First-principles data

Mn2AlB2 MAB phase, (001)-plane biaxial strain: +3%; HSE06 (remark: doubtful: it relaxed to a cell whose proportions differ from the given one's by over 8%); theoretical E_gap 0.00 eV; vs lab value: unstrained Mn2AlB2 (Cmmm): band gap = 0 eV (metallic, no gap)
InPO4 (space group F-43m, #216); vdW-DF2; theoretical E_gap 2.19 eV; vs lab value: InPO4 (orthorhombic, Cmcm): band gap = 4.5 eV
zirconium ruthenium cobalt silicide (ZrRuCoSi2) (space group I-4m2, #119); HSE06; theoretical E_gap 0.00 eV
ordered Cu2ZrSe1.5S1.5 (space group Cm, #8); rev-vdW-DF2; theoretical E_gap 0.42 eV
Sn2GeC9 (space group P3m1, #156); rMS-RPBEl; theoretical E_gap 0.00 eV
rhenium germanide (ReGe) (space group P213, #198), lattice parameters set to ReSi values; HSEsol; theoretical E_gap 0.00 eV
In5N4P (space group R3m, #160), under 5 GPa; WC; theoretical E_gap 0.00 eV
magnesium calcium iodide (Mg2CaI6) (space group C2/m, #12); HSE06; theoretical E_gap 4.42 eV
CuLi (space group Pm-3m), on the lattice of PdLi; GW (G0W0@PBEsol); theoretical E_gap 0.00 eV
NaLa2TaS4O2 (space group P1, #1); DD-r2SCANH; theoretical E_gap 2.89 eV
ScZrSi2Sb2 (space group P4mm, #99); PBEsol; theoretical E_gap 0.00 eV
ordered In0.5Al0.25Ga0.25As0.5Sb0.5 (space group Pm, #6), (001)-plane biaxial strain: -1.5%; LDA; theoretical E_gap 0.00 eV